| Formula | Space group | measured | Functional | Remark | Result |
|---|---|---|---|---|---|
| ordered NiGe0.5Si0.5 | #25 | - | MACE-MPA-0 (machine-learned potential) | - | elastic constant C44 74.99 GPa; Poisson's ratio (Hill average) 0.344 |
| BaNa4S2I2 | #123 | - | PET-OMat-S (machine-learned potential) | - | elastic constant C44 5.92 GPa; Poisson's ratio (Hill average) 0.302 |
| AlGaInP3 | #156 | - | PET-MAD-S 1.6 (machine-learned potential) | - | elastic constant C44 36.00 GPa |
| ordered In0.2Al0.8P | #160 | - | PET-OMAD-S+D3(BJ) (machine-learned potential) | - | elastic constant C44 33.64 GPa; Poisson's ratio (Hill average) 0.299; Vickers hardness (empirical estimate) 5.852 GPa; longitudinal speed of sound in a polycrystal 6.700 km/s; transverse speed of sound in a polycrystal 3.589 km/s; elastic Debye temperature 433.6 K |
| NiCoFe2 | #119 | - | MEAM (force field) | - | elastic constant C44 100.4 GPa; Poisson's ratio (Hill average) 0.347 |
| CdZnLi2P2 | #115 | - | PET-OMat-S (machine-learned potential) | - | elastic constant C44 44.97 GPa |
| Al3In2As4Sb | #160 | - | PET-OMat-S (machine-learned potential) | - | elastic constant C44 26.55 GPa |
| AlGa2N2As | #156 | - | PET-OMat-S (machine-learned potential) | - | elastic constant C44 46.06 GPa; Poisson's ratio (Hill average) 0.301; Vickers hardness (empirical estimate) 7.544 GPa |
| CrVSe2 | #164 | - | SevenNet-0 (machine-learned potential) | not the ground state | elastic constant C44 50.95 GPa; Poisson's ratio (Hill average) 0.159; longitudinal speed of sound in a polycrystal 3.587 km/s; transverse speed of sound in a polycrystal 2.284 km/s; elastic Debye temperature 286.1 K |
| MgPtO2 | R-3m | - | MACE-MPA-0 (machine-learned potential) | - | elastic constant C44 47.34 GPa |
| Al3InC3 | #187 | - | MACE-MPA-0 (machine-learned potential) | - | elastic constant C44 21.00 GPa; Poisson's ratio (Hill average) 0.355 |
| low cristobalite (silicon(IV) oxide) | - | C44 = 67.2 GPa (Brillouin scattering) | PBE+D3(BJ) | - | elastic constant C44 67.46 GPa |
| Zn2MnCa | #129 | - | MACE-MPA-0 (machine-learned potential) | doubtful: it relaxed to a cell whose proportions differ from the given one's by over 8% | elastic constant C44 2.27 GPa; Poisson's ratio (Hill average) 0.443 |
| Ni9Fe2Mn | #164 | - | MEAM (force field) | - | elastic constant C44 73.51 GPa; Poisson's ratio (Hill average) 0.303; longitudinal speed of sound in a polycrystal 5.841 km/s; transverse speed of sound in a polycrystal 3.106 km/s; elastic Debye temperature 461.0 K |
| Al4Li5 | #164 | - | SevenNet-0 (machine-learned potential) | - | elastic constant C44 14.42 GPa; Poisson's ratio (Hill average) 0.318; longitudinal speed of sound in a polycrystal 6.066 km/s; transverse speed of sound in a polycrystal 3.133 km/s; elastic Debye temperature 413.6 K |
| CdI2-type hafnium(IV) sulfide | - | - | PBE+D3(BJ) | - | elastic constant C44 12.10 GPa; Poisson's ratio (Hill average) 0.209 |
| SnMg4Si3N8 | #156 | - | GGA-PBE | - | elastic constant C44 58.71 GPa; highest zone-centre vibration of the computed cell 987.9 cm⁻¹; energy of mixing from MgSiN2 and MgSnN2 in the P3m1 structure -3.049 meV/atom; Poisson's ratio (Hill average) 0.277; longitudinal speed of sound in a polycrystal 8.030 km/s; transverse speed of sound in a polycrystal 4.459 km/s |
| Al2CTe | #160 | - | GGA-PBE | - | elastic constant C44 22.72 GPa |
| FeMnNi2 | #123 | - | GGA-PBE | - | elastic constant C44 108.7 GPa; largest spin moment on one atom 3.380 μB; Poisson's ratio (Hill average) 0.301; longitudinal speed of sound in a polycrystal 5.584 km/s; transverse speed of sound in a polycrystal 2.978 km/s; elastic Debye temperature 434.5 K |
| MgCdZn2S4 | R3m | - | PET-OMAD-S (machine-learned potential) | - | elastic constant C44 19.81 GPa; Poisson's ratio (Hill average) 0.341; longitudinal speed of sound in a polycrystal 5.000 km/s; transverse speed of sound in a polycrystal 2.453 km/s; elastic Debye temperature 295.6 K |
| Al4ZnMgO8 | #216 | - | GGA-PBEsol | - | elastic constant C44 140.8 GPa |
| Ga6N5P | #156 | - | GFN1-xTB (tight binding) | - | elastic constant C44 33.26 GPa; Poisson's ratio (Hill average) 0.290; Vickers hardness (empirical estimate) 6.287 GPa |
| In3PAsSb | #156 | - | SevenNet-0 (machine-learned potential) | - | elastic constant C44 12.39 GPa; Poisson's ratio (Hill average) 0.344; Vickers hardness (empirical estimate) 2.074 GPa; longitudinal speed of sound in a polycrystal 3.347 km/s; transverse speed of sound in a polycrystal 1.632 km/s; elastic Debye temperature 174.3 K |
| InCuNi2 | #187 | - | PET-OMat-S (machine-learned potential) | - | elastic constant C44 34.12 GPa; highest zone-centre vibration of the computed cell 303.6 cm⁻¹; Poisson's ratio (Hill average) 0.341; longitudinal speed of sound in a polycrystal 4.654 km/s; transverse speed of sound in a polycrystal 2.288 km/s; elastic Debye temperature 306.8 K |